rubidium cesium scandium selenide RbCsSc₂Se₄ (space group P6̄m2); DFT (r2SCAN); V/N: 28.4 Å3/atom
MgLiCuZn intermetallic (space group F4̄3m); hybrid DFT (HSE06); V/N: 15.5 Å3/atom
GaB₃N₃As (space group P3m1); HSE12s; V/N: 9.0 Å3/atom
hafnium lead oxide HfPbO₄ (space group P4̄2₁m); PET-OMAD-S (machine-learned potential); V/N: 13.3 Å3/atom
MgHfIrAl intermetallic (space group F4̄3m); DFT-PBEsol; V/N: 16.1 Å3/atom
tetragonal PdO (space group P4₂/mmc), +1% [001] uniaxial strain; DFT (r2SCAN); V/N: 12.6 Å3/atom; vs measured: unstrained PdO (P42/mmc): volume 12.23 Å³/atom (diffraction)
Mo2Ru3 (space group I4/mmm); PET-OMat-S (machine-learned potential); V/N: 15.0 Å3/atom
InNiSn intermetallic (space group F4̄3m); DFT-PBEsol; V/N: 19.3 Å3/atom
Hf₂CS (space group R3m); PET-OMat-S (machine-learned potential); V/N: 14.9 Å3/atom
silver scandium indium selenide Ag₃ScIn₂Se₆ (space group C2/m); DFT (r2SCAN); V/N: 27.4 Å3/atom
lutetium lead chloride Lu₂PbCl₂ (space group R3̄m); rVV10; V/N: 27.7 Å3/atom
La₃P₂S (space group P3̄m1); MACE-MPA-0 (machine-learned potential); V/N: 27.0 Å3/atom